Crystal, Symmetry, Case, Theory, Remark, Result, observed
Zn4Te3Se, Cm, -, r2SCAN, doubtful: this method may have relaxed the cell to another structure than the given one, orientationally averaged effective hole mass (harmonic average) 0.432 mₑ; Hill-averaged shear modulus GH 9.84 GPa; VRH Young's modulus 24.50 GPa; highest Gamma-point phonon wavenumber of the calculated cell 237.2 cm^-1; ΔH_mix relative to ZnSe (I4/m) and ZnTe (I4/m) 10.18 meV atom⁻¹, -
ScNi4Au, F-43m, +2.4% uniaxial strain along [111], PET-MAD-S 1.6 (machine-learned potential), -, lowest zone-center optical phonon frequency (negative if imaginary) 109.9 cm^-1, -
HfTi5W2Zn4, I4/mmm, -, r2SCAN, -, formation enthalpy -0.18 eV per atom, -
monoclinic calcium tungsten selenide Ca2WSe5, #5, -, PET-OMAD-S (machine-learned potential), without LO-TO splitting, ω_max(Γ) 300 cm^-1, -
tetragonal hafnium tin telluride HfSnTe4, #82, -, HSE06, -, theoretical Eg 0.82 eV, -
monoclinic disodium peroxide, #12, -, r2SCAN, without LO-TO splitting, ω_max(Γ) 850 cm^-1, "NaO (P-62m): highest zone-centre phonon 793 cm⁻¹ (powder, Raman spectroscopy)"
cubic Nb-Co-Ni-Al compound NbCoNiAl, #216, uniaxial [111] strain of +2%, PBEsol, without LO-TO splitting, ω_max(Γ) 334 cm^-1, -
orthorhombic V-Mo-Al-Zn compound V6Mo3Al2Zn, #71, -, HSE06, -, formation enthalpy -0.10 eV per atom, -
monoclinic Ba4Cu2Sb3P, #8, -, PET-MAD-S 1.6 (machine-learned potential), -, atomic volume 32.9 Å³ per atom, -
hexagonal Au-In-Sn compound AuInSn, #186, -, r2SCAN, -, basal-plane ρe-ph at room temperature 21.31 μΩ cm; phonon resistivity ρph parallel to c at room temperature 29.44 μΩ cm; electron-phonon coupling parameter 0.986; electronic MFP λe (T = 300 K) 4.688 nm, -
trigonal magnesium cobalt manganese oxide Mg3CoMn6O16, #156, -, PBEsol, not the ground state, incompressibility 160 GPa, -
orthorhombic rubidium sodium lithium iodide Rb3NaLiI5, #44, -, LDA, doubtful: it includes the strain energy of another functional's geometry, ΔH_mix relative to Rb3Li2I5 (Immm) and Rb3Na2I5 (Immm) 5.949 meV atom⁻¹, -
Au2ZnSiSe2S2, C2, -, r2SCAN, -, formation enthalpy -0.39 eV per atom, -
LuCoPO, P4/nmm, -, HSE06, -, atomic volume 13.8 Å³ per atom, -
rhombohedral SnSb2Se2Te2, #160, -, r2SCAN+rVV10, -, atomic volume 29.9 Å³ per atom, -
Ta3Nb3C4, Amm2, -, HSE06, -, formation enthalpy -0.28 eV per atom, -